First-principles data

[r2SCAN+rVV10] trigonal AlMn₂RbO₆ (P3̄1m) (remark: the magnetic order is undecided): largest site-resolved magnetic moment = 2.55 μ_B, saturation magnetization = 0.50 T, lowest energy among non-FM spin configurations, referenced to FM = 0.0 meV per magnetic atom
[r2SCAN+U] orthorhombic Fe₂NiO₄ (Pmma): largest site-resolved magnetic moment = 3.92 μ_B, saturation magnetization = 0.00 T, lowest energy among non-FM spin configurations, referenced to FM = -173 meV per magnetic atom [expt.: Fe2NiO4 (inverse spinel, Fd-3m): ordered moment 4.86 μB (for Fe, tetrahedral A site, neutron diffraction); Fe2NiO4 (spinel, Fd-3m): saturation magnetisation 0.34 T (293 K)]
[r2SCAN+rVV10] monoclinic NiMnO₄H₂ (C2/m): largest site-resolved magnetic moment = 2.54 μ_B, saturation magnetization = 0.00 T, lowest energy among non-FM spin configurations, referenced to FM = -35.2 meV per magnetic atom
[r2SCAN+U] monoclinic MoOF₂ (P2/m): largest site-resolved magnetic moment = 0.97 μ_B, saturation magnetization = 0.00 T, lowest energy among non-FM spin configurations, referenced to FM = -55 meV per magnetic atom
[r2SCAN+U] tetragonal MnNiRb₂Cl₆ (P4/mmm): largest site-resolved magnetic moment = 4.42 μ_B, saturation magnetization = 0.00 T, lowest energy among non-FM spin configurations, referenced to FM = -83 meV per magnetic atom
[r2SCAN meta-GGA] MnAu4 (P-3m1): largest site-resolved magnetic moment = 4.10 μ_B, saturation magnetization = 0.00 T, unsigned degree of spin polarisation at E_F = 0.0 %, lowest energy among non-FM spin configurations, referenced to FM = -19 meV per magnetic atom [expt.: MnAu4 (I4/m): ordered moment 4.15 μB (for Mn, ordered alloy); MnAu4 (Ni4Mo type, I4/m): saturation moment per atom 0.83 μB (extrapolated to 0 K)]
[DFT (PBE)] trigonal CrAlSbO₆ (P3̄1c): largest site-resolved magnetic moment = 1.86 μ_B, saturation magnetization = 0.26 T, unsigned degree of spin polarisation at E_F = 100 %, lowest energy among non-FM spin configurations, referenced to FM = 25.3 meV per magnetic atom
[r2SCAN meta-GGA] hexagonal Ni₃CoCaB (P6/mmm): largest site-resolved magnetic moment = 1.95 μ_B, saturation magnetization = 0.01 T, unsigned degree of spin polarisation at E_F = 14 %, lowest energy among non-FM spin configurations, referenced to FM = -115 meV per magnetic atom
[r2SCAN+U+rVV10] monoclinic VCrTeBr₃ (Pm): largest site-resolved magnetic moment = 3.38 μ_B, saturation magnetization = 0.46 T, unsigned degree of spin polarisation at E_F = 100 %, lowest energy among non-FM spin configurations, referenced to FM = 13 meV per magnetic atom
[r2SCAN meta-GGA] hexagonal Co₃YB₂ (P6/mmm): largest site-resolved magnetic moment = 0.62 μ_B, saturation magnetization = 0.00 T, unsigned degree of spin polarisation at E_F = 0.0 %, lowest energy among non-FM spin configurations, referenced to FM = -16.2 meV per magnetic atom
[r2SCAN meta-GGA] NpTe2 (Immm): largest site-resolved magnetic moment = 3.93 μ_B, saturation magnetization = 0.00 T, unsigned degree of spin polarisation at E_F = 0.0 %
[r2SCAN meta-GGA] MnAu3 (P63/mmc): largest site-resolved magnetic moment = 4.36 μ_B, saturation magnetization = 0.00 T, unsigned degree of spin polarisation at E_F = 0.0 %, lowest energy among non-FM spin configurations, referenced to FM = -18 meV per magnetic atom
[r2SCAN meta-GGA] tetragonal Fe₂GdSi₂ (I4/mmm): largest site-resolved magnetic moment = 7.08 μ_B, saturation magnetization = 1.79 T, unsigned degree of spin polarisation at E_F = 21 %, lowest energy among non-FM spin configurations, referenced to FM = 11 meV per magnetic atom
[r2SCAN meta-GGA] rhombohedral CrBiO₃ (R3c): largest site-resolved magnetic moment = 2.36 μ_B, saturation magnetization = 0.00 T, lowest energy among non-FM spin configurations, referenced to FM = -24 meV per magnetic atom [expt.: CrBiO3 (C2/c): saturation moment per atom 0.01 μB (in a saturating field, approximate weak net moment of antiferromagnet, below 120 K); CrBiO3 (monoclinic distorted perovskite, C2/c): ordered moment 2.55 μB (powder, for Cr, neutron diffraction)]
[r2SCAN+U] orthorhombic NiMgF₄ (Cmmm): largest site-resolved magnetic moment = 1.76 μ_B, saturation magnetization = 0.35 T, lowest energy among non-FM spin configurations, referenced to FM = 0.0 meV per magnetic atom
[r2SCAN+U] tetragonal MnRb₂Cl₅ (P4/mmm): largest site-resolved magnetic moment = 3.78 μ_B, saturation magnetization = 0.00 T, lowest energy among non-FM spin configurations, referenced to FM = -53 meV per magnetic atom
[r2SCAN meta-GGA] hexagonal Fe₃TaTiSi (P6₃mc): largest site-resolved magnetic moment = 2.04 μ_B, saturation magnetization = 0.00 T, unsigned degree of spin polarisation at E_F = 0.0 %, lowest energy among non-FM spin configurations, referenced to FM = -8 meV per magnetic atom
[r2SCAN meta-GGA] LiCrW2O8 (P2): largest site-resolved magnetic moment = 2.38 μ_B, saturation magnetization = 0.00 T, lowest energy among non-FM spin configurations, referenced to FM = -7 meV per magnetic atom
[r2SCAN+U] orthorhombic FeLiRb₂O₄ (Cmc2₁): largest site-resolved magnetic moment = 2.34 μ_B, saturation magnetization = 0.27 T, lowest energy among non-FM spin configurations, referenced to FM = 1 meV per magnetic atom
[r2SCAN meta-GGA] tetragonal TiCsF₄ (P4/mmm): largest site-resolved magnetic moment = 0.68 μ_B, saturation magnetization = 0.00 T, lowest energy among non-FM spin configurations, referenced to FM = -32 meV per magnetic atom
[r2SCAN+U] Cs2NaMnBr6 (I4/mmm): largest site-resolved magnetic moment = 4.07 μ_B, saturation magnetization = 0.14 T, unsigned degree of spin polarisation at E_F = 100 %, lowest energy among non-FM spin configurations, referenced to FM = 13 meV per magnetic atom
[HSE06 hybrid DFT] MnFeO4 (Imma): largest site-resolved magnetic moment = 2.63 μ_B, saturation magnetization = 0.00 T, lowest energy among non-FM spin configurations, referenced to FM = -6 meV per magnetic atom
[r2SCAN meta-GGA] rhombohedral Cr₂KO₂N (R3̄m): largest site-resolved magnetic moment = 2.41 μ_B, saturation magnetization = 0.00 T, lowest energy among non-FM spin configurations, referenced to FM = -130 meV per magnetic atom
[r2SCAN+U] cubic VBaO₃ (Pm3̄m): largest site-resolved magnetic moment = 0.94 μ_B, saturation magnetization = 0.19 T, unsigned degree of spin polarisation at E_F = 100 %, lowest energy among non-FM spin configurations, referenced to FM = 31 meV per magnetic atom